compound  symmetry  system  experiment  theory  remark  result
ordered In₀.₆Ga₀.₄As₀.₈Sb₀.₂  Cm, No. 8  (010) slab, 8.5 Å film  -  PBEsol+D3  doubtful: it includes the strain energy of another functional's geometry  specific surface energy 0.69 J/m^2
Pd7BiAs2  Fmmm  neutral Pd vacancy (12-fold site), 30-atom cell, from the pure elements  -  PET-OMat-S (machine-learned potential)  doubtful  defect formation enthalpy ΔHf 0.73 eV
LaY₂Al₉  C2/m, No. 12  neutral vacant Al site (site 1 of 3), 36-atom cell  -  PBEsol  -  density of states within about 0.4 eV of the Fermi energy 0.504 states/eV per atom
ZrS2  R-3m  sheet, 4 layers  -  vdW-DF3-opt1  -  direction-averaged hole mass mh (harmonic mean) 0.257 m_e
NbAu₄  R-3m, No. 166  (10-11) slab, 10.0 Å film  -  PBEsol  -  vacuum work function 4.94 eV
Cu₄InSb  F-43m, No. 216  Cd incorporated on the Sb sublattice, 1 in 4  -  BLYP  doubtful: it includes the strain energy of another functional's geometry  substitutional energy -0.85 eV
Y₂AuCuSi₂  P-6m2, No. 187  (11-20) slab, 8.3 Å film  -  r2SCAN  -  specific surface energy 1.53 J/m^2
Bi₅SbS₃Te₆  Cm, No. 8  sheet, 1 layer  -  HSE06+D3(BJ)  doubtful  ionization energy 5.47 eV
CaAu₈Al₄  C2/m, No. 12  Ge incorporated on the Al sublattice, 1 in 8  -  PBEsol  -  substitutional energy 1.18 eV
RbTlS  P3m1  (11-20) surface, 8.6 Å film  -  HSE06  -  conduction band minimum below the vacuum level 1.56 eV
FePd₂Zn  -  (110) film, about 8 Å thick, with Ga for the outermost Zn  -  r2SCAN  -  total magnetic moment per atom 0.87 μB per atom
Cs2SrSn2Se4  C2/m  neutral Se vacancy (3-fold site), 27-atom cell, from the pure elements  -  r2SCAN  -  defect formation enthalpy ΔHf 2.71 eV
Ca₂RhAl₃  P6₃/mmc, No. 194  (10-10) slab, 14.4 Å film  -  HSE12s  -  vacuum work function 2.94 eV
YZrN₂  R-3m, No. 166  -  -  mBEEF  -  density of states within about 0.2 eV of the Fermi energy 0.236 states/eV per atom; ⟨vF⟩ 8.236 10⁵ m/s
CaSnN₂  R-3m, No. 166  (11-20) slab, 13.2 Å film  -  vdW-DF3-opt2  doubtful: it includes the strain energy of another functional's geometry  specific surface energy 1.85 J/m^2
ScNbGe  I4/mmm  -  -  r2SCAN+SOC  -  atomic volume 18.9 A^3/atom
La8AgGa2  P-1  neutral Ga vacancy, 33-atom cell, from the pure elements  -  PBEsol  -  defect formation enthalpy ΔHf 1.68 eV
Mg₂PbS₃  P-3m1, No. 164  -  -  PET-OMat-S (machine-learned potential)  -  enthalpy of formation -1.09 eV/atom
Sc2HfZr4Ti  P4/mmm  -  -  TASK  -  density of states within about 0.4 eV of the Fermi energy 1.276 states/eV per atom
B2 VRu  -  Pd incorporated on the vanadium sublattice, 25% Pd  -  LDA  -  density of states within about 0.4 eV of the Fermi energy 0.931 states/eV per atom
GaAl₂P₃  P2₁, No. 4  Zn incorporated on the Ga sublattice, 1 in 4  -  HSE06  -  calculated width of the largest electronic gap close to EF 2.195 eV; calculated electronic gap between occupied and empty levels 0.000 eV
FrCuO  Cmcm  (100) surface, 15.2 Å film  -  r2SCAN+D4  -  ionization energy 2.22 eV
ordered Zr₀.₇₅Ti₀.₂₅Se₀.₅Te₁.₅  P2/m, No. 10  sheet, 2 layers  -  r2SCAN+D3(BJ)  -  vacuum work function 5.03 eV
InGa₄PN₃Sb  Cm, No. 8  -  -  PET-OMat-S (machine-learned potential)  -  polycrystalline shear modulus in the Voigt-Reuss-Hill approximation 51.79 GPa; E_Hill 131.0 GPa; maximum phonon frequency at Γ (simulation cell) 551.3 cm^-1; mixing energy relative to InGa₄P₄Sb and InGa₄N₄Sb in the Cm structure 63.11 meV per atom; ν_VRH 0.265; longitudinal sound speed in the polycrystalline material 5.308 km s⁻¹
Mn₃Rh₂Se₈  C2/m, No. 12  -  -  HSE06  not the ground state  enthalpy of formation -0.62 eV/atom
SrCa2PbTe4  P2/m  neutral Sr vacancy, 32-atom cell  -  PBEsol  -  calculated width of the largest electronic gap close to EF 1.946 eV; calculated electronic gap between occupied and empty levels 0.000 eV
ordered Sb₂Se₁.₅Te₁.₅  Cm, No. 8  sheet, 2 layers  -  HSE06@PBE  -  calculated minimum direct band gap 0.633 eV
scheelite-type potassium tetraoxoruthenate(VII)  -  -  ordered moment 0.57 μB (for Ru, 3.5 K, neutron powder diffraction)  mBEEF  -  density of states within about 0.4 eV of the Fermi energy 0.409 states/eV per atom; spin polarization near the Fermi level 79.75 %; largest local spin magnetic moment μ_spin 0.510 μ_B
MgCoAs  Pnma, No. 62  -  -  r2SCAN-L  doubtful: it includes the strain energy of another functional's geometry  enthalpy of formation -0.35 eV/atom
Sc₂Zn₃Si  Fmmm, No. 69  neutral vacant Sc site (next to 2 Sc, 4 Si and 8 Zn), 36-atom cell, from the pure elements  -  SG4  doubtful: it includes the strain energy of another functional's geometry  defect formation enthalpy ΔHf 2.99 eV
iron pernitride  Pnnm, No. 58  (010) slab, 11.4 Å film  -  r2SCAN+rVV10  -  specific surface energy 1.82 J/m^2
VH4O2Cl2  C2/m  -  -  MS-B86bl  not the ground state; doubtful: it relaxed to a cell whose proportions differ from the given one's by over 8%  enthalpy of formation -1.05 eV/atom